Simulation summary

[r²SCAN] (11-20) Ta2BP surface (R-3m, No. 166), slab thickness = 6.7 Å: work function = 4.50 eV
[PBEsol+U] cubic BaTiO3 (Pm-3m): volume = 12.8 Å³ per atom [measured: volume 12.89 Å³/atom (diffraction)]
[r²SCAN] ferroelectric LiTaO3 (R3c), (11-20) surface, 7.7 Å film: electron affinity = 3.72 eV
[GGA-PBEsol] Ba2CaB2O6 (C2/m, No. 12): volume = 13.6 Å³ per atom [measured: volume 13.76 Å³/atom (diffraction)]
[HSE] (110) CuAsN2 surface (I-42d, No. 122), slab thickness = 9.6 Å: electron affinity = 5.30 eV
[GGA-PBEsol] Ag: density of states within about 0.4 eV of the Fermi level = 0.292 states/eV per atom, Drude plasma energy (mean over directions) = 9.188 eV, resistivity times mean free path, ρλ (mean over directions) = 8.374 10⁻¹⁶ Ω m² [measured: plasma energy 9 eV]
[r²SCAN] Sr2MnO4 (I4/mmm), (001) surface, 12.5 Å film (remark: not the ground state): largest spin moment on one atom = 2.765 μB
[PBE+D3] Ca, (110) film, about 14 Å thick, with Ba for the outermost Ca: density of states within about 0.2 eV of the Fermi level = 1.583 states/eV per atom